Computed values

Crystal  Space group  System  Method  Volume [Å³/atom]  measured
tetragonal aurous iodide  P4₂/ncm, no. 138  -  r2SCAN+rVV10  31.9  volume 32.48 Å³/atom (diffraction)
trigonal CsInMo₂O₈  P3̄m1, no. 164  -  DFT (r2SCAN)  20.2  -
LaGaSb2  I-42d  -  DFT (r2SCAN)  27.9  -
cubic LiRhScSn  F4̄3m, no. 216  -  DFT (PBE)  17.0  -
trigonal CsCu₃S₂  P3̄m1, no. 164  -  DFT (r2SCAN)  27.3  -
Li2CaPH  P4/mmm  -  DFT (r2SCAN)  15.1  -
NbPtAl2  Fm-3m  -  DFT (PBE)  15.6  -
hexagonal SiY₂Zn₃  P6/mmm, no. 191  -  r2SCAN+rVV10  19.5  -
hexagonal strontium monoxide  P6₃/mmc, no. 194  -  DFT (r2SCAN)  17.1  SrO (Fm-3m): volume 17.19 Å³/atom (298 K, diffraction)
trigonal S₄TaTi  P3̄m1, no. 164  -  DFT (r2SCAN)  20.2  -
monoclinic CdKLiO₂  P2₁/c, no. 14  -  r2SCAN+rVV10  14.3  -
tetragonal BK₂NaP₂  P4/mbm, no. 127  -  r2SCAN+rVV10  27.2  BK2NaP2 (C2/m): volume 27.16 Å³/atom (diffraction)
rhombohedral B₂BaGeO₆  R3̄, no. 148  -  DFT (r2SCAN)  11.7  -
rhombohedral BBaO₃Zn  R3̄m, no. 166  -  HSE06+D3  15.6  -
rhombohedral lithium hydrogen fluoride  R3̄m, no. 166  -  DFT (r2SCAN)  8.3  -
tetragonal Bi₂IO₄Y  P4/mmm, no. 123  -  r2SCAN+rVV10  18.2  volume 18.14 Å³/atom (diffraction)
tetragonal Cu₂LiS₄V  P4̄2m, no. 111  -  DFT (r2SCAN)  21.3  -
β-BaP₂Zn₂  -  -  r2SCAN+rVV10  20.9  volume 21.37 Å³/atom (diffraction)
tetragonal aurous chloride  I4₁/amd, no. 141  -  optB86b-vdW  24.8  -
MgIr2Al  Fm-3m  no spin  DFT (r2SCAN)  13.9  -
trigonal C₆KPtSb₂  P3m1, no. 156  -  DFT (r2SCAN)  17.7  -
monoclinic Ca₅I₁₂Na₂  C2/m, no. 12  -  DFT (r2SCAN)  41.3  -
LiMgCd3P3  Cm  -  DFT (r2SCAN)  21.4  -
ScTeCl  Cmcm  -  vdW-DF3-opt2  27.2  -